PBEsol run on As4BrCa8ClI2 in P2/m (remark: doubtful) finished: electron effective mass m* = 0.42 m₀
r²SCAN run on NTi4 in Pm-3m, v_Ti^0 defect (12-fold site), simulation box of 35 atoms finished: average outward displacement of the defect's nearest neighbors = 0.043 angstrom, largest displacement magnitude among host-lattice atoms = 0.048 angstrom
HISS run on Cl4Cs2F2Mn (1 0 0) surface in I4/mmm, film 10.3 angstroms in thickness finished: IP = 8.0 eV
HSEsol run on Mo2S2SeTe in Cm, 2D form, 1L finished: calculated lowest direct bandgap = 1.917 eV
PBEsol run on Ti2WAl in Fm-3m, neutral Al-on-W antisite, 32-atom cell, from the pure elements (remark: doubtful) finished: formation energy E_f = -1.2 eV
PET-OMat-S (machine-learned potential) run on Al2Hf3InNiRh2 in Cm, v_Rh^0 defect, 27-atom simulation cell, with respect to the elemental phases finished: formation energy E_f = 2.8 eV
rev-vdW-DF2 run on In3GaTe2S2 in Pm finished: bulk modulus B_0 = 25 GPa
SevenNet-l3i5 (machine-learned potential) run on rutile ruthenium dioxide, C_O defect, 1/16 substitution finished: substitutional energy = 3.5 eV
PBEsol run on Pb2SnSTe2 in P-3m1, (11-20) surface, 8.8 Å film finished: E_vac − E_CBM = 3.8 eV
r²SCAN run on AsSe3Y4 in I4/mmm, P_Se defect (site 1 of 2), 1/12 substitution finished: a = 5.767 angstrom, unit-cell edge length c = 11.56 angstrom, average of the 6 shortest interatomic distances from the doping site = 2.801 angstrom, relative change in volume per atom = -0.292 %
HSEsol run on Hf2Co2In in P4/mbm, (100) surface, 7.1 Å film finished: calculated energy gap = 0.0 eV
SOGGA run on AsB2Nb4Sn (11-20) surface in P-6m2, film 5.0 angstroms in thickness (remark: doubtful: it includes the strain energy of another functional's geometry) finished: γ_surf = 2.8 J/m2
PBEsol run on Sc3Ir2Co in P-3m1 (remark: doubtful: the average over energy may be far from the value at the Fermi level itself, and can even change the other way) finished: spin polarization around the Fermi energy = 14.23 %
vdW-DF3-opt2 run on AlCu5 (10-10) surface in P-62m, film 15.3 angstroms in thickness (remark: doubtful: it includes the strain energy of another functional's geometry) finished: γ_surf = 1.9 J/m2
HSE06 run on LaO4Y (0 1 0) surface in Cm, film 5.9 angstroms in thickness finished: γ_surf = 1.1 J/m2
HSE06 run on NiO2Rb3, (100)-oriented film, thickness ~9 Å, K replacing the outermost Rb atoms finished: maximum spin magnetic moment on a single atom = 0.936 Bohr magnetons
PBEsol run on Ga5N3P2 in R3m, Mg substituting for Ga (site 3 of 5), 1 in 15 finished: a = 3.401 angstrom, unit-cell edge length c = 43.47 angstrom, ⟨d_NN⟩ at the dopant site = 1.955 angstrom, relative change in volume per atom = -0.443 %
HSE06 run on Ag6Ca2Zn (10-10) surface in P-3m1, film 10.1 angstroms in thickness (remark: doubtful) finished: DOS within ~0.2 eV of E_F = 0.338 states/eV per atom
PBEsol run on BaCuMnSe3 in Cmcm finished: DOS within ~0.4 eV of E_F = 0.391 states/eV per atom, spin polarization around the Fermi energy = 75.61 %, maximum spin magnetic moment on a single atom = 3.836 Bohr magnetons
PBEsol run on AgCa4Pt3 in R-3m finished: lowest q = 0 optical phonon frequency ν_opt (minus sign if imaginary) = 48.88 cm^-1
LDA run on MgS2Zn (0 1 0) surface in Pnma, film 3.7 angstroms in thickness (remark: doubtful: the cells may differ in a second way, such as a distortion that only some of them made, so their differences needn't come from the stated change) finished: E_vac − E_CBM = 3.4 eV
MACE-MPA-0 (machine-learned potential) run on CoCrMn2 in Fm-3m, Ni_Co defect, 1/8 substitution finished: substitutional energy = -0.1 eV
r²SCAN run on Ti4O5 in I4/m, Pb substituting for Ti, 1 in 16 finished: substitutional energy = 6.4 eV
r²SCAN run on K3PdH5 in P4/mbm, Sr substituting for K (10-fold site), 1 in 12 finished: substitutional energy = 0.2 eV
PBEsol run on Al5Ba2SnSr3 in P-6m2, Cd_Al defect (3-fold site), 1/20 substitution (remark: doubtful) finished: DOS within ~0.4 eV of E_F = 0.433 states/eV per atom
r²SCAN run on RhSr2Zn (11-20) surface in R3m, film 4.3 angstroms in thickness (remark: doubtful) finished: DOS within ~0.2 eV of E_F = 0.718 states/eV per atom
PBEsol run on PtIn4 in P4/nbm, (101) surface, 4.3 Å film finished: γ_surf = 0.7 J/m2
r²SCAN run on Bi2CaRh in P4/nmm finished: a = 4.556 angstrom, unit-cell edge length c = 9.896 angstrom, mass density = 9.068 g/cm^3, average nearest-neighbor distance ⟨d_NN⟩ = 2.990 angstrom, minimum atomic pair distance r_min = 2.725 angstrom
DD-RSH-CAM run on MoO6Sr3 in R-3, Sc_Sr defect, 1/12 substitution (remark: doubtful) finished: calculated largest energy gap near the Fermi level = 3.375 eV
r2SCAN-L run on Au4Pd2Sr in I4/mmm (remark: doubtful: it includes the strain energy of another functional's geometry) finished: formation energy per atom = -0.4 eV atom⁻¹
r²SCAN run on magnesium sulfate (MgSO4) in I41/amd finished: volume per atom = 10 Å³/atom [experiment: MgSO4 (Pnma): volume = 11.39 Å³/atom (300 K, diffraction)]
MACE-MPA-0 (machine-learned potential) run on Ca3Cu4Ga4 (0 0 1) surface in I-43m, film 11.1 angstroms in thickness finished: γ_surf = 0.9 J/m2